(0 0 1)-oriented CsI surface (Fm-3m, no. 225), 7.6 Å thick by DFT-LDA → calculated VBM–CBM gap 4.33 eV; vs observed: bulk CsI (Pm-3m): band gap = 6.2 eV
Al2B4PN5 (C222), neutral Li interstitial, 24-atom cell, from the pure elements by SevenNet-0 (machine-learned potential) → formation enthalpy 2.48 eV
(10-10)-oriented wurtzite MgSe surface, 3.7 Å thick by DFT-LDA → calculated direct band gap 3.313 eV; vs observed: bulk MgSe (zinc blende, F-43m): band gap = 4.05 eV (300 K)
wurtzite ZnTe (P63mc) by DFT (PBE) → lattice parameter along the a axis 4.360 Å, cell length c 7.176 Å, density 5.426 g cm⁻³, mean nearest-neighbour distance 2.675 Å, min. internuclear distance 2.675 Å; vs observed: a = 4.31, c = 7.09 Å (wurtzite, 298 K); ZnTe (F-43m): density = 5.636 g/cm³ (300 K)
Te (P4/mmm, no. 123) by PET-OMAD-S (machine-learned potential) → cell volume per atom 31.1 Å^3/atom; vs observed: Te (P3121): volume = 33.99 Å³/atom (diffraction)
cubic SrF2 (Fm-3m), Y substituting for Sr, 1 in 8 by DFT-LDA (remark: doubtful) → total magnetic moment per cell 0.092 μ_B, largest local magnetic moment (spin contribution) 0.002 μ_B
Nb2WVO8 (Cmm2), neutral O vacancy (site 4 of 4), 24-atom cell, from the pure elements by DFT (PBEsol) (remark: not the ground state) → formation enthalpy 5.89 eV
GaSe, sheet, at an in-plane biaxial strain of -1% by PBE+D3(BJ) → E$_{vac}$ − E$_{VBM}$ 5.91 eV
Sb2SSeTe (R3m) by PET-MAD-S 1.6+D3(BJ) (machine-learned potential) (remark: without LO-TO splitting) → top zone-centre optical mode 251 cm⁻¹
Mo3S4Se2 (Cm), sheet, 1 layer by DFT-LDA → E$_{vac}$ − E$_{VBM}$ 5.77 eV
BiSbSeTe$_{2}$ (P1, no. 1), $\mathrm{v_{Te}}^{×}$ (site 3 of 4), 30 atoms/cell by HSE06 hybrid DFT → calculated maximum bandgap in the neighbourhood of the Fermi energy 0.497 eV, calculated energy separation between the highest filled and lowest empty states 0.497 eV
ordered Bi$_{2}$S$_{1.5}$Te$_{1.5}$ (Cm, no. 8), $\mathrm{Cl_{S}}$ (site 1 of 3), substituted fraction x = 1/9 by PBE+D3 (remark: doubtful: it includes the strain energy of another functional's geometry) → energy of substitution -0.27 eV